Computed values

| formula | symmetry | system | method | remark | result | experimental value |
|---|---|---|---|---|---|---|
| ordered Mg0.25Hg0.375Zn0.375Te | #156 | - | MS0 | - | calculated bandgap 0.21 eV | - |
| Mn3Si2Al | Cmmm | on the lattice of Mn3Ga2Al | PET-OMat-S (machine-learned potential) | - | lowest ω_opt(Γ) (< 0 if imaginary) 177.4 cm⁻¹ | - |
| Mg2BC2 | #139 | - | rev-vdW-DF2 | - | V/N 11.5 Å3/atom | - |
| CoPt | #51 | - | r²SCAN-L | - | calculated bandgap 0.00 eV | CoPt (P4/mmm): band gap = 0 eV (metallic, no gap) |
| CaFeOS | #36 | - | r²SCAN0 | - | V/N 17.4 Å3/atom | CaFeOS (P63mc): volume = 17.29 Å³/atom (293 K, diffraction) |
| CuAl2-type Ta2Ni | - | +2% equibiaxial strain in (100) | rev-vdW-DF2 | - | V/N 15.7 Å3/atom | unstrained Ta2Ni (I4/mcm): volume = 15.69 Å³/atom (diffraction) |
| CuInO2 | #12 | - | DFT (r2SCAN) | - | V/N 13.8 Å3/atom | CuInO2 (R-3m): volume = 13.60 Å³/atom (diffraction) |
| ordered Y2As0.5Sb0.5Bi | #10 | - | DFT-PBEsol | - | compression modulus 66 GPa | - |
| CaMg2N2 | #164 | -2.25% [0001] uniaxial strain | GLLB-SC | - | calculated E_g^dir 4.314 eV | unstrained CaMg2N2 (trigonal P-3m1): band gap = 3.2 eV (powder, 300 K, diffuse reflectance) |
| MnAlSn | #107 | - | MACE-MPA-0 (machine-learned potential) | - | lowest ω_opt(Γ) (< 0 if imaginary) 117.0 cm⁻¹ | - |
| gamma-InSe | #160 | at p = 4 GPa | HSE06+D3(BJ) | - | calculated bandgap 1.30 eV | InSe (γ, R3m) at ambient pressure: band gap = 1.25 eV (single crystal, 298 K, PL peak energy, exfoliated multilayer flake about 20 nm thick, photoluminescence) |
| ordered Ti0.5Hf0.5Ga3 | #123 | in the ScHfGa6 lattice | hybrid DFT (HSE06) | - | calculated bandgap 0.00 eV | - |
| Ta2O5 | #65 | +2% (001) biaxial strain, out-of-plane dimension fixed | hybrid DFT (HSE06) | - | calculated E_g^dir 4.206 eV | unstrained Ta2O5 (Amm2): band gap = 4.0 eV (powder, diffuse reflectance) |
| Sr5MgO6 | C2/m | +3% biaxial strain in the (100) plane, other dimensions held | DFT (LDA) | - | calculated E_g^dir 3.221 eV | - |
| HfZrN2O | #107 | at p = 6 GPa | PET-OMat-S+D3(BJ) (machine-learned potential) | - | V/N 16.8 Å3/atom | - |
| ordered Ba0.5Sr0.5MoO4 | #6 | +0.8% equibiaxial strain in (100) | hybrid DFT (HSE06) | - | calculated bandgap 5.64 eV | Ba0.5Sr0.5MoO4 (alloy, I41/a): band gap = 4.71 eV (nanostructure, UV-visible absorption) |
| diamond-cubic Ge | Fd-3m | - | DFT-PBEsol | - | V/N 22.9 Å3/atom | volume = 22.64 Å³/atom (298 K, diffraction) |
| ordered Sn0.5Ge0.5S2 | #82 | +1.5% equibiaxial strain in (100) | DFT (r2SCAN) | - | lowest ω_opt(Γ) (< 0 if imaginary) 82.10 cm⁻¹ | - |
| Zr2SnS2Se4 | #156 | in the Zr2TiS2Se4 lattice | r²SCAN+D3(BJ) | without LO-TO splitting | top zone-centre optical mode 343 cm⁻¹ | - |
| SrRh2Sb2 | #154 | - | DFT (r2SCAN) | - | D(E) averaged from about 0.4 eV below to about 0.4 eV above E_F 0.335 states/eV per atom | - |
| RbAgInF6 | #5 | - | hybrid DFT (HSE06) | without LO-TO splitting | top zone-centre optical mode 496 cm⁻¹ | - |
| NbPt2Ag | #123 | - | PET-OMat-S (machine-learned potential) | - | lowest ω_opt(Γ) (< 0 if imaginary) 89.49 cm⁻¹ | - |
| In6AlP5As2 | #160 | - | DFT-PBEsol | - | ΔE_f -0.24 eV/atom | - |
| NaRb2TlF6 | #148 | - | hybrid DFT (HSE06) | - | calculated E_g^dir 5.683 eV | - |